DFT results

Q: What does HSE03 give for ZnInGaSe₂Te₂ [No. 5]?
A: The calculated E_gap is 1.5 eV.

Q: What does DFT-LDA give for VPt₄S₆Se₄ [No. 156]?
A: The net spin moment is 0.1 Bohr magnetons per atom.

Task: estimate the WC result for Lu₄CSeS [No. 74].
Answer: density of states N(E) averaged over approximately EF ± 0.4 eV 0.480 states/eV per atom

Q: What does mBEEF give for Nb₂MoAs₆ [No. 21]?
A: The ΔHf is -0.2 eV per atom.

Task: estimate the r2SCAN meta-GGA result for Ca₂CoZnO₂S₂ [No. 156].
Answer: ΔHf -2.0 eV per atom

Q: What does SevenNet-l3i5 (machine-learned potential) give for CrCo₂Ge [No. 225]?
A: The volume per atom is 12 Å3/atom.

Task: estimate the DFT (PBEsol) result for Sr₅O₄Se [No. 12] (remark: doubtful).
Answer: CBM effective mass 0.35 m₀

Q: What does DFT-LDA give for BeTe [F-43m] (-0.8% biaxial strain in the (111) plane)?
A: The CBM effective mass is 0.35 m₀.

Task: estimate the r2SCAN meta-GGA result for Ti₂TaNbCo₁₂ [No. 123] (+1.6% uniaxial deformation along [100], cell otherwise fixed).
Answer: density of states N(E) averaged over approximately EF ± 0.4 eV 1.034 states/eV per atom, strain-induced change in total energy 3.070 meV per atom and longitudinal stress in uniaxial tension (+) or compression (−) 5.790 GPa

Q: What does SevenNet-0 (machine-learned potential) give for Fe2Co3Ni4 [C2/m] (remark: without LO-TO splitting)?
A: The highest-frequency Γ mode without LO–TO splitting is 242 cm^-1.

Q: What does r2SCAN meta-GGA give for Lu2O2Cl5 [Cmmm]?
A: The volume per atom is 25 Å3/atom.

In the lab, unstrained GeS2 (I-42d) shows a volume of 22.88 Å³/atom (diffraction).
Task: estimate the HSE06 hybrid DFT result for GeS₂ [No. 122] ((100) plane strained biaxially by +1%).
Answer: volume per atom 25 Å3/atom